According to DFT-r2SCAN, Na2Li4Cr2O7 (C2) has a largest on-site spin moment of 2.090 μ_B.

At the DFT-PBE level, CuInS2 (R3m) shows an enthalpy of formation of -0.42 eV/atom. Experiment gives CuInS2 (I-42d) a formation enthalpy of -222 kJ/mol (give or take 0.034, from 902 to 1,110 K, by Knudsen-cell mass spectrometry).

At the PBE+D3(BJ) level, TaWS2Se2 (P3m1) shows a lattice constant a of 3.290 Å, a unit-cell parameter c of 12.38 Å, a density of 8.396 g/cm3 and an average nearest-neighbor distance ⟨dNN⟩ of 2.479 Å.

According to DFT-PBE, GaAl2As3 (Imm2) has a cell volume per atom of 23.7 Å^3/atom.

According to PET-OMat-S (machine-learned potential), VCr3C4 (Pmmm) has a lowest zone-center optical phonon frequency (negative if imaginary) of 103.1 cm⁻¹.

According to DFT-PBE, cubic KBH4 (F-43m) (-1% uniaxial strain along [110]) has a directionally averaged hole effective mass (harmonic mean) of 1.652 m_e, an energy relative to the unstrained structure of 0.130 meV atom⁻¹ and a uniaxial stress (+ tensile, − compressive) of -0.209 GPa.

At the DFT-PBE level, NaFeSn (P63/mmc) (remark: not the ground state) shows a density of electronic states g(E) within roughly 0.2 eV on either side of the Fermi level of 1.206 states/eV per atom, a spin polarization near the Fermi level of -70.83 % and a largest on-site spin moment of 2.588 μ_B.

At the DFT-PBE level, In2NAs (R3m) (+3% biaxial strain in the (11-20) plane) shows a lattice constant a of 3.991 Å, a unit-cell parameter c of 20.62 Å, a density of 5.748 g/cm3, an average nearest-neighbor distance ⟨dNN⟩ of 2.337 Å, a d_min(N–first shell) of 2.209 Å and a largest N–ligand distance in the first coordination shell of 2.416 Å.